First-principles data

With PET-OMat-S (machine-learned potential), we obtain for Rb2PBr5 (I4mm) an atomic volume of 38.2 Å³/atom. With DFT-HSE06, we obtain for LuCoPO (P4/nmm) (+0.75% biaxial strain in the (001) plane) an atomic volume of 13.9 Å³/atom. Calculations on H4SnNBr3 (R3) with DFT-HSE06 yield an atomic volume of 23.7 Å³/atom. With optB88-vdW, we obtain for germanium monosulfide (P4/nmm) an atomic volume of 21.5 Å³/atom. Measurements on GeS (Pnma) find a volume of 20.54 Å³/atom (diffraction).